rhombohedral Co₃GeIrSi₃ (R3), at 3 GPa
functional: GGA-PBE
theoretical band gap: 0.00 eV

rhombohedral AlBiInP (R3m), -4.5% biaxial strain in the (0001) plane, other dimensions held
functional: GGA-PBEsol
theoretical band gap: 0.00 eV

orthorhombic intermetallic WRuIr₂ (Pmm2), -1% uniaxial strain along [001]
functional: r2SCAN+rVV10
theoretical band gap: 0.00 eV

hexagonal indium gallium arsenide In₂GaAs₃ (P6₃mc), -0.5% biaxial strain in the (0001) plane
functional: MS2
theoretical band gap: 0.00 eV

4H-silicon carbide, -1.5% biaxial strain in the (0001) plane
functional: GW (G₀W₀@PBE)
theoretical band gap: 2.95 eV
experimental value: unstrained SiC (4H polytype, P63mc): band gap = 3.26 eV

LiCaSb (P4/nmm), +3% biaxial strain in the (001) plane, other dimensions held
functional: GW (G₀W₀@PBE)
theoretical band gap: 1.84 eV

rhombohedral iron palladium silicide FePdSi₄ (R3̄m), -2.25% biaxial strain in the (0001) plane, other dimensions held
functional: GGA-PBEsol
theoretical band gap: 0.00 eV

ScAlN2 (C2/m), +1.6% biaxial strain in the (010) plane
functional: GW (G₀W₀@PBE)
theoretical band gap: 1.99 eV

monoclinic ordered Hf₀.₅Zr₀.₅O₂ (P2₁)
functional: LAK
theoretical band gap: 4.33 eV

molybdenum zirconium titanium sulfide MoZrTiS₆, two-dimensional structure
functional: PBE+rVV10L
theoretical band gap: 0.00 eV

hexagonal indium bismuth sulfide InBiS₂ (P6̄m2), at 6 GPa
functional: GGA-PBEsol
theoretical band gap: 0.00 eV

rhombohedral F₂HLi (R3̄m), +1% biaxial strain in the (0001) plane
functional: GW (G₀W₀@PBE)
theoretical band gap: 12.42 eV

trigonal scandium gallium aluminum nitride ScGa₂AlN₄ (P3m1), at 8 GPa
functional: GW (G₀W₀@PBE)
theoretical band gap: 3.77 eV

SiGe5N8 (Pm), +1.6% biaxial strain in the (001) plane, other dimensions held
functional: GGA-PBE
theoretical band gap: 1.80 eV

clinopyroxene CaFeO₆Si₂, no spin
functional: HSE
theoretical band gap: 4.40 eV

glaserite-type K₃NaO₈Se₂ (P3̄m1), +3% uniaxial strain along [1-100]
functional: HSE06@PBE
theoretical band gap: 5.92 eV